Computed values

| Compound | Symmetry | System | Functional | Remark | Result | lab value |
|---|---|---|---|---|---|---|
| Ba2Sr2Se3Te | Pmmm | +1% biaxial strain in the (001) plane | r²SCAN | - | hole effective mass m$_h$* harmonically averaged over directions 0.513 m_e; strain energy 1.579 meV atom⁻¹; half-trace of the in-plane stress tensor (compression negative) 0.738 GPa | - |
| ErPdO2 | R-3m | - | GGA-PBEsol | - | largest on-site spin moment 2.794 μB | - |
| GaAl$_4$As$_5$ | I-4m2, #119 | under uniaxial strain of +1% in the [110] direction | HSE06 | - | cell volume per atom 22.9 Å3/atom | - |
| Bi2Te3O10 | C2/c | - | r²SCAN | - | conduction-band effective mass 2.47 m_e | - |
| ilmenite-type ZnGeO$_3$ | - | (11-20)-plane biaxial strain: -2.25% | HSE06+BSE | - | 589 nm reflectivity 11.17 %; refractive index at a wavelength of 589 nm 2.004 | - |
| Sr2SnBr8 | C2/m | - | HLE17 | - | calculated E$_g$ 1.19 eV | - |
| Ti$_4$Ru | I4/m, #87 | - | r²SCAN-L | doubtful: it includes the strain energy of another functional's geometry | E$_f$ -0.32 eV per atom | - |
| GeSiO$_4$ | C222$_1$, #20 | (010)-plane biaxial strain: +1% | WC | - | calculated E$_g$ 4.42 eV | - |
| ScI$_3$ | P6$_3$/m, #176 | P63 starting geometry | PET-OMAD-S+D3(BJ) (machine-learned potential) | - | ΔE (vs. P63/m phase) 0.00 meV atom⁻¹ | - |
| TiBi$_2$AlO$_6$ | R3, #146 | - | PBEsol+DMFT | - | long-time d-shell moment in the paramagnet (maximum over sites) 0.820 μB; max. instantaneous d moment 1.348 μB | - |
| Ti$_3$NiS$_6$ | R-3, #148 | (0001)-plane biaxial strain: +1.6% | BEEF-vdW | - | cell volume per atom 17.6 Å3/atom | unstrained Ti3NiS6 (R-3): volume = 16.95 Å³/atom (diffraction) |
| K$_2$MnCl$_4$Br$_2$ | I4/mmm, #139 | under uniaxial strain of +1.2% in the [001] direction | GGA-PBEsol | - | cell volume per atom 26.2 Å3/atom | - |
| IrMn8 | I4/mmm | - | optB88-vdW | not the ground state; doubtful: it includes the strain energy of another functional's geometry | E$_f$ -0.01 eV per atom | - |
| Be$_2$CdHgSe$_4$ | I-42m, #121 | - | PET-OMAD-S (machine-learned potential) | - | bulk elastic modulus 62 GPa | - |
| TaCoNiTi | F-43m, #216 | - | r²SCAN | - | E$_f$ -0.22 eV per atom | - |
| GaAl$_2$B$_2$Sb$_5$ | R3m, #160 | R3m site ordering, fraction of unlike pairs = 30% | GGA-PBEsol | - | total energy with respect to the R3m configuration with 20% unlike-atom pairs 2.609 meV atom⁻¹ | - |